r2SCAN predicts that Ir2MgSrSi [#129] has an electron-phonon coupling strength of 0.14, a relative contribution of the three lowest phonon branches to λ of 22 %, a superconducting critical temperature Tc of 0.00 K, an anisotropic superconducting transition temperature of 0.00 K, an electronic specific heat coefficient γ including electron-phonon enhancement of 2.9 mJ/(K² mol of formula units) and a sum of the spin-up and spin-down DOS at the Fermi energy of 0.22 per eV per atom.
PBEsol with spin–orbit coupling gives shandite-type Tl2Pd3S2 an electron-phonon coupling strength of 0.35, a relative contribution of the three lowest phonon branches to λ of 29 %, a superconducting critical temperature Tc of 0.00 K, an anisotropic superconducting transition temperature of 0.00 K, an electronic specific heat coefficient γ including electron-phonon enhancement of 9.3 mJ/(K² mol of formula units) and a sum of the spin-up and spin-down DOS at the Fermi energy of 0.42 per eV per atom.
PBEsol with spin–orbit coupling gives AlHfIr2 [#139] an electron-phonon coupling strength of 0.24, a relative contribution of the three lowest phonon branches to λ of 65 %, a superconducting critical temperature Tc of 0.00 K, an anisotropic superconducting transition temperature of 0.00 K, an electronic specific heat coefficient γ including electron-phonon enhancement of 2.4 mJ/(K² mol of formula units) and a sum of the spin-up and spin-down DOS at the Fermi energy of 0.21 per eV per atom.
r2SCAN predicts that CaBe2Ge2-type Ni2SmAs2 has an electron-phonon coupling strength of 0.48, a relative contribution of the three lowest phonon branches to λ of 45 %, a superconducting critical temperature Tc in the absence of 4f moments of 0.62 K, a superconducting transition temperature from an anisotropic calculation without 4f moments of 1.4 K, a Tc (McMillan, no 4f moments) of 0.72 K and a superconducting Tc^AD with 4f magnetism ignored of 0.73 K.
PBEsol with spin–orbit coupling gives IrRhLa [#74] an electron-phonon coupling strength of 0.35, a relative contribution of the three lowest phonon branches to λ of 21 %, a superconducting critical temperature Tc of 0.00 K, an anisotropic superconducting transition temperature of 0.00 K, an electronic specific heat coefficient γ including electron-phonon enhancement of 5.0 mJ/(K² mol of formula units) and a sum of the spin-up and spin-down DOS at the Fermi energy of 0.52 per eV per atom.
PBEsol with spin–orbit coupling gives ZnNb2Hf2 [#139] an electron-phonon coupling strength of 0.81, a relative contribution of the three lowest phonon branches to λ of 31 %, a superconducting critical temperature Tc of 5.9 K, an anisotropic superconducting transition temperature of 6.4 K, a superconducting transition temperature from the McMillan formula of 6.2 K and an Allen-Dynes superconducting critical temperature of 6.5 K.
r2SCAN gives Ni4CaAs3 [#123] an electron-phonon coupling strength of 0.56, a relative contribution of the three lowest phonon branches to λ of 40 %, a superconducting critical temperature Tc of 1.5 K, an anisotropic superconducting transition temperature of 1.7 K, a superconducting transition temperature from the McMillan formula of 1.7 K and an Allen-Dynes superconducting critical temperature of 1.8 K.
r2SCAN gives PdBaSi [#198] an electron-phonon coupling strength of 0.18, a relative contribution of the three lowest phonon branches to λ of 13 %, a superconducting critical temperature Tc of 0.00 K, an anisotropic superconducting transition temperature of 0.00 K, an electronic specific heat coefficient γ including electron-phonon enhancement of 1.8 mJ/(K² mol of formula units) and a sum of the spin-up and spin-down DOS at the Fermi energy of 0.22 per eV per atom.
r2SCAN gives Ti2Zr2C3 [#12] an electron-phonon coupling strength of 0.28, a relative contribution of the three lowest phonon branches to λ of 18 %, a superconducting critical temperature Tc of 0.00 K, an anisotropic superconducting transition temperature of 0.00 K, an electronic specific heat coefficient γ including electron-phonon enhancement of 7.9 mJ/(K² mol of formula units) and a sum of the spin-up and spin-down DOS at the Fermi energy of 0.37 per eV per atom.
r2SCAN gives CaSrN [#12] an electron-phonon coupling strength of 0.09, a relative contribution of the three lowest phonon branches to λ of 17 %, a superconducting critical temperature Tc of 0.00 K, an anisotropic superconducting transition temperature of 0.00 K, an electronic specific heat coefficient γ including electron-phonon enhancement of 2.1 mJ/(K² mol of formula units) and a sum of the spin-up and spin-down DOS at the Fermi energy of 0.28 per eV per atom.
r2SCAN predicts that Zn5Pr [#191] has an electron-phonon coupling strength of 0.55, a relative contribution of the three lowest phonon branches to λ of 46 %, a superconducting critical temperature Tc in the absence of 4f moments of 1.2 K, a superconducting transition temperature from an anisotropic calculation without 4f moments of 1.4 K, a Tc (McMillan, no 4f moments) of 1.3 K and a superconducting Tc^AD with 4f magnetism ignored of 1.4 K.
PBEsol with spin–orbit coupling predicts that Sc4AsTe3 [Cmmm] has an electron-phonon coupling strength of 0.31, a relative contribution of the three lowest phonon branches to λ of 19 %, a superconducting critical temperature Tc of 0.00 K, an anisotropic superconducting transition temperature of 0.00 K, an electronic specific heat coefficient γ including electron-phonon enhancement of 13 mJ/(K² mol of formula units) and a sum of the spin-up and spin-down DOS at the Fermi energy of 0.55 per eV per atom.
PBEsol with spin–orbit coupling predicts that SnRhPt2 [#123] has an electron-phonon coupling strength of 0.38, a relative contribution of the three lowest phonon branches to λ of 39 %, a superconducting critical temperature Tc of 0.15 K, an anisotropic superconducting transition temperature of 0.22 K, a superconducting transition temperature from the McMillan formula of 0.17 K and an Allen-Dynes superconducting critical temperature of 0.17 K.
r2SCAN gives NbZrC2 [#166] an electron-phonon coupling strength of 0.64, a relative contribution of the three lowest phonon branches to λ of 41 %, a superconducting critical temperature Tc of 6.6 K, an anisotropic superconducting transition temperature of 6.9 K, a superconducting transition temperature from the McMillan formula of 7.7 K and an Allen-Dynes superconducting critical temperature of 7.9 K.
r2SCAN predicts that CsCl-type GaRu has an electron-phonon coupling strength of 0.50, a relative contribution of the three lowest phonon branches to λ of 89 %, a superconducting critical temperature Tc of 1.1 K, an anisotropic superconducting transition temperature of 0.96 K, a superconducting transition temperature from the McMillan formula of 1.2 K and an Allen-Dynes superconducting critical temperature of 1.3 K.
When InTe (Fm-3m) is measured, the electron–phonon coupling constant is 0.63 (cubic rocksalt, by McMillan's formula, specific heat with McMillan formula) and the superconducting temperature is 2.2 K (B1). PBEsol with spin–orbit coupling predicts that rocksalt InTe has an electron-phonon coupling strength of 0.64, a relative contribution of the three lowest phonon branches to λ of 60 %, a superconducting critical temperature Tc of 1.8 K, an anisotropic superconducting transition temperature of 1.9 K, a superconducting transition temperature from the McMillan formula of 2.0 K and an Allen-Dynes superconducting critical temperature of 2.1 K.